{"compound": "Cr3SeI7", "space_group": "No. 156", "method": "r²SCAN+rVV10", "enthalpy of formation [eV per atom]": -0.6}
{"compound": "NaNpO5B", "space_group": "No. 194", "method": "DFT-r2SCAN", "enthalpy of formation [eV per atom]": -2.7}
{"compound": "Co2TaB3", "space_group": "No. 191", "method": "DFT-r2SCAN", "enthalpy of formation [eV per atom]": -0.1}
{"compound": "W2CrReB4", "space_group": "Pmm2", "method": "DFT-r2SCAN", "enthalpy of formation [eV per atom]": -0.4}
{"compound": "Fe2Sr3O5", "space_group": "No. 71", "method": "r²SCAN+rVV10", "enthalpy of formation [eV per atom]": -2.4}
{"compound": "SnMnCa", "space_group": "No. 129", "method": "DFT-r2SCAN", "enthalpy of formation [eV per atom]": -0.5}
{"compound": "OH2I2Cl", "space_group": "No. 5", "system": "non-spin-polarized", "method": "r²SCAN+D4", "enthalpy of formation [eV per atom]": -0.6}
{"compound": "KNi2AlO6", "space_group": "R-3", "method": "r²SCAN+rVV10", "enthalpy of formation [eV per atom]": -1.8}
{"compound": "Sn3Mn2", "space_group": "No. 12", "method": "DFT-r2SCAN", "enthalpy of formation [eV per atom]": 0.0}
{"compound": "Fe2CaSi2", "space_group": "No. 139", "method": "DFT-r2SCAN", "enthalpy of formation [eV per atom]": -0.3}
{"compound": "NbCu3Te3S", "space_group": "No. 160", "method": "r²SCAN+rVV10", "enthalpy of formation [eV per atom]": -0.4}
{"compound": "cubic Laves phase Co2Zr", "method": "DFT-r2SCAN", "enthalpy of formation [eV per atom]": -0.2, "measured": "formation enthalpy = -107 kJ/mol (298 K, direct synthesis calorimetry)"}